Simulation summary

crystal & space group & case & theory & remark & result & measured \\
\hline
SrCa2Zn & P4/mmm & - & r²SCAN & - & in-plane ρλ product 18.38 10⁻¹⁶ Ω m²; (ρλ)_c 16.93 10⁻¹⁶ Ω m² & - \\
magnesium metaniobate & C2/m & - & SevenNet-0 (machine-learned potential) & - & cell volume per atom 13.0 Å³ per atom & MgNb2O6 (Pbcn): volume 11.31 Å³/atom (diffraction) \\
Hg2Br3I & Cm & at 1 GPa & BEEF-vdW & - & lowest zone-centre optic mode frequency (negative when imaginary) 14.28 1/cm & - \\
InAl3As2Sb2 & R3m & -1.5% equibiaxial strain in (0001) & LDA & - & theoretical Eg 0.51 eV & - \\
AuCu2VSe4 & P-42m & - & PET-MAD-S 1.6 (machine-learned potential) & - & formation energy per atom -0.48 eV per atom & - \\
lanthanum fluoroselenide & R-3m & - & r²SCAN & without LO-TO splitting & highest-frequency Γ mode without LO–TO splitting 371 1/cm & - \\
MgPb2Zn2Se5 & I-4m2 & - & HISS & - & theoretical Eg 0.94 eV & - \\
Cd3ZnS2Te2 & R3m & - & PET-OMAD-S (machine-learned potential) & - & direction-averaged lattice contribution to the thermal conductivity at 300 K 3.370 W/m·K; phonon thermal conductivity perpendicular to the c-axis at 300 K 4.106 W/m·K; c-axis lattice thermal conductivity at 300 K 1.898 W/m·K; average κL at 300 K (isotopically pure) 3.438 W/m·K & - \\
AuGa2AlAs4 & I-42m & - & r2SCAN+SOC & - & average DOS within approximately ±0.2 eV of the Fermi level 0.438 states/eV per atom & - \\
CoPd5 & Cmmm & - & optB88-vdW & - & average DOS within approximately ±0.2 eV of the Fermi level 1.502 states/eV per atom; spin polarization near the Fermi level -56.02 %; largest single-site spin moment (m_max) 2.112 Bohr magnetons & - \\
CdScAsS & R3m & - & AM05 & - & formation energy per atom -0.73 eV per atom & - \\
HgPtCl6 & C2/m & +3% strain applied along the [001] axis & r2SCAN+D3(BJ) & without LO-TO splitting & highest-frequency Γ mode without LO–TO splitting 335 1/cm & - \\
ZnIn3AsTe4 & P1 & - & HSE06 & - & cell volume per atom 33.0 Å³ per atom & - \\
NbNiSn & F-43m & P = 1.5 GPa & LDA & - & lowest zone-centre optic mode frequency (negative when imaginary) 202.9 1/cm & - \\
Bi3O4I & P4/mmm & - & SevenNet-0 (machine-learned potential) & - & Voigt–Reuss–Hill shear modulus 21.94 GPa; isotropic Young's modulus in the Voigt–Reuss–Hill (VRH) scheme 57.30 GPa; elastic modulus C11 109.5 GPa; elastic modulus C12 68.54 GPa; elastic modulus C13 19.87 GPa; elastic modulus C33 56.26 GPa & - \\
MnAlPb & I4mm & - & r²SCAN & doubtful: it relaxed to a cell whose proportions differ from the given one's by over 8% & formation energy per atom 0.16 eV per atom & - \\